Simulation summary

According to DFT (PBEsol), the (010) surface of HfTiO4 (space group P21212) (7.6 Å film) has an ionization energy of 6.5 eV.

According to DFT (PBEsol), a neutral K vacancy (10-fold site) in K4ZnAs2 (potassium zinc arsenide) (space group R-3m, No. 166) (28-atom host supercell) has a largest spin moment on one atom of 0.051 μB.

At the SevenNet-0 (machine-learned potential) level, the (11-20) surface of LiBaBi (space group P-6m2) (9.7 Å film) shows a surface energy of 0.5 J/m2.

According to MEAM (force field), a (110)-oriented surface of intermetallic CoFe3 (space group P4/mmm, No. 123) (film 7.9 angstroms in thickness) has a surface energy of 2.3 J/m2.

At the DFT (PBEsol) level, a substitutional Ge impurity at the Al site (next to 1 As and 3 Sb) in Al3Sb2As (space group P3m1, No. 156) (1 in every 12 substituted) (remark: doubtful: differences from other cells or methods may come from unequal k-meshes, smearings or other settings) shows a net spin moment of the cell of 0.001 μB and a largest spin moment on one atom of 0.000 μB.

According to vdW-DF2, the (100) surface of matlockite-type SrFCl (space group P4/nmm) (8.3 Å film) (remark: doubtful: it includes the strain energy of another functional's geometry) has a surface energy of 0.6 J/m2.

According to optB88-vdW, P substituting for N (next to 4 Mo and 2 W) in W2MoN3 (space group Amm2) (under +1% of biaxial strain in the (001) plane ({10-10} on the underlying hexagonal axes), 16.7% P) has a density of states within about 0.4 eV of the Fermi level of 0.508 states/eV per atom.

As measured, YFe3 (R-3m) has an ordered moment of 1.77 μB (polycrystal, for Fe, 2 K, mean over Fe sites). At the DFT-LDA level, intermetallic YFe3 (space group R-3m, No. 166) shows a density of states within about 0.4 eV of the Fermi level of 1.188 states/eV per atom, a spin polarisation near the Fermi level of -14.21 % and a largest spin moment on one atom of 1.755 μB.

At the DFT (PBE) level, the (010) surface of SnGeSiN4 (space group P21/m) (7.8 Å film) shows an ionization energy of 5.4 eV.

At the DFT (PBEsol) level, a neutral Sn vacancy (site 1 of 4) in Sn2SiGe3 (space group P3m1, No. 156) (36-atom host supercell) shows a calculated gap between filled and empty levels of 0.000 eV.

At the DFT (PBE) level, a (010)-oriented surface of HfTiN (hafnium titanium nitride) (space group Cmmm, No. 65) (film 15.0 angstroms in thickness) shows a work function of 3.6 eV.

According to r2SCAN meta-GGA, HfZr2TiO8 (hafnium zirconium titanium oxide) (space group I-4, No. 82) (remark: doubtful: it includes the strain energy of another functional's geometry) has an energy of formation of -3.7 eV/atom.